{"formula": "monoclinic CuCl3", "sg": "C2/m, no. 12", "case": "uniaxial [001] strain of -3.6%", "xc": "r²SCAN+D4", "largest on-site spin moment [Bohr magnetons]": 0.779, "energy relative to the unstrained structure [meV atom⁻¹]": 2.084, "σ (uniaxial, tension positive) [GPa]": -0.914}
{"formula": "trigonal RuSrTeO6", "sg": "P312, no. 149", "case": "P = 5 GPa", "xc": "vdW-DF2", "net magnetization [μ_B/atom]": 0.22}
{"formula": "rock-salt cadmium selenide", "case": "biaxial ε_∥ = +2%, (001) plane", "xc": "PET-MAD-S 1.6 (machine-learned potential)", "V/N [A^3/atom]": 23.5, "lab value": "unstrained CdSe (P63mc): volume 28.05 Å³/atom (diffraction)"}
{"formula": "tetragonal Al3AuSr", "sg": "I4mm, no. 107", "xc": "rSCAN", "N(E) within ~0.2 eV of E_F [states/eV per atom]": 0.353}
{"formula": "cubic Li2WO4 (lithium tungstate)", "sg": "Fd-3m, no. 227", "xc": "r2SCAN", "calculated density [g/cm3]": 5.789, "mean nearest-neighbor separation [Å]": 1.889, "cell parameter a [Å]": 8.437, "mean bond length between the Li site and its 6 nearest neighbours [Å]": 2.128}
{"formula": "La2Pd2PBiO2", "sg": "P4mm", "xc": "optPBE-vdW", "V/N [A^3/atom]": 20.1}
{"formula": "tetragonal NbZr2YO8", "sg": "I-4, no. 82", "xc": "mBEEF", "remark": "doubtful: it includes the strain energy of another functional's geometry", "enthalpy of formation [eV/atom]": -3.58}
{"formula": "orthorhombic AgEu4As", "sg": "Cmmm, no. 65", "xc": "SOGGA", "net magnetization [μ_B/atom]": 4.92}
{"formula": "trigonal PdLiKCl6", "sg": "P312, no. 149", "case": "biaxial ε_∥ = -2.4%, (11-20) plane", "xc": "r²SCAN+D3(BJ)", "wavenumber of the lowest-lying optical phonon at the Brillouin zone centre (negative if imaginary) [cm^-1]": 42.37, "⟨ε_∞⟩": 3.501, "isotropically averaged refractive index n(λ → ∞)": 1.871}
{"formula": "LiNbO3-type magnesium titanate", "sg": "R3c, no. 161", "xc": "LDA", "calculated lowest direct bandgap [eV]": 3.638, "lab value": "MgTiO3 (R-3): band gap 3.7 eV (298 K)"}
{"formula": "Lu3ScTe3O4", "sg": "Amm2", "xc": "r2SCAN", "V/N [A^3/atom]": 19.0}
{"formula": "PdAgO2", "sg": "Pmmm", "case": "+2% biaxial strain in the (001) plane, other dimensions held", "xc": "LDA", "N(E) within ~0.2 eV of E_F [states/eV per atom]": 0.448, "mean carrier speed at the Fermi energy [10⁵ m/s]": 3.195}
{"formula": "tetragonal NiFe3Zr8", "sg": "P422, no. 89", "xc": "BLYP", "remark": "doubtful: it includes the strain energy of another functional's geometry", "mixing enthalpy with respect to I4/mcm Zr2Ni and I4/mcm Zr2Fe [meV atom⁻¹]": 2.627}
{"formula": "trigonal ZnCdMnO3", "sg": "P-3m1, no. 164", "xc": "vdW-DF2", "remark": "not the ground state", "N(E) within ~0.4 eV of E_F [states/eV per atom]": 0.269, "spin polarization near E_F [%]": 88.81, "largest on-site spin moment [Bohr magnetons]": 4.386}
{"formula": "monoclinic HgMnSeTe", "sg": "Cm, no. 8", "xc": "PBEsol", "net magnetization [μ_B/atom]": 0.00}
{"formula": "monoclinic PbTiSr2O6", "sg": "C2/m, no. 12", "xc": "SOGGA", "enthalpy of formation [eV/atom]": -2.47}
{"formula": "HgZn7Se8", "sg": "P3m1", "xc": "r2SCAN", "enthalpy of formation [eV/atom]": -0.76}
{"formula": "Fr2YInI6", "sg": "Fm-3m", "xc": "r²SCAN+D3(BJ)-ATM", "remark": "without LO-TO splitting", "highest optical phonon frequency at Γ [cm^-1]": 160}
{"formula": "orthorhombic Al9WNbZr", "sg": "Fmm2, no. 42", "xc": "r2SCAN", "V/N [A^3/atom]": 15.9}
{"formula": "rhombohedral PdTiS2", "sg": "R-3m, no. 166", "xc": "r2SCAN", "V/N [A^3/atom]": 18.3}
{"formula": "monoclinic ReMo2SSe5", "sg": "Cm, no. 8", "xc": "HISS+SOC", "calculated energy gap [eV]": 0.00}
{"formula": "tetragonal AuCs3Cl2", "sg": "I4/mmm, no. 139", "xc": "rev-vdW-DF2", "enthalpy of formation [eV/atom]": -1.52}
{"formula": "antifluorite dimagnesium carbide", "case": "biaxial ε_∥ = +1.5%, (001) plane", "xc": "SevenNet-0+D3(BJ) (machine-learned potential)", "energy relative to the unstrained structure [meV atom⁻¹]": 5.780, "average in-plane normal stress (+ tensile, − compressive) [GPa]": 4.673}
{"formula": "Zn2OS", "sg": "I-42d", "xc": "PBEsol", "enthalpy of formation [eV/atom]": -1.09}
{"formula": "tetragonal CuLa2", "sg": "I4/mcm, no. 140", "xc": "HSE06", "calculated energy gap [eV]": 0.00}
{"formula": "monoclinic NaKTeBr2Cl4", "sg": "C2, no. 5", "xc": "rMS-RPBEl", "remark": "doubtful", "directionally averaged hole effective mass (harmonic mean) [m₀]": 5.973}
{"formula": "hexagonal TiBaAs2", "sg": "P6_3/mmc, no. 194", "case": "+3.6% (0001) biaxial strain, out-of-plane dimension fixed", "xc": "TM", "N(E) within ~0.2 eV of E_F [states/eV per atom]": 0.303, "energy relative to the unstrained structure [meV atom⁻¹]": 24.02, "average in-plane normal stress (+ tensile, − compressive) [GPa]": 4.325}
{"formula": "K2Na2OSe", "sg": "P4mm", "case": "+0.8% biaxial strain in the (100) plane", "xc": "mBEEF", "V/N [A^3/atom]": 22.7}
{"formula": "rhombohedral NbO2 (niobium dioxide)", "sg": "R3m, no. 160", "xc": "rVV10", "N(E) within ~0.2 eV of E_F [states/eV per atom]": 0.824, "mean carrier speed at the Fermi energy [10⁵ m/s]": 2.096}
{"formula": "Cu2STe", "sg": "P-4m2", "xc": "r2SCAN", "V/N [A^3/atom]": 20.7}
{"formula": "LiVTe2", "sg": "P63/mmc", "case": "+2% biaxial strain in the (0001) plane, other dimensions held", "xc": "BEEF-vdW", "remark": "doubtful: the result may have an error that comes from the set-up or the analysis; without LO-TO splitting", "highest optical phonon frequency at Γ [cm^-1]": 275}
{"formula": "KIF", "sg": "I4/mmm", "xc": "HSE06", "calculated lowest direct bandgap [eV]": 2.440}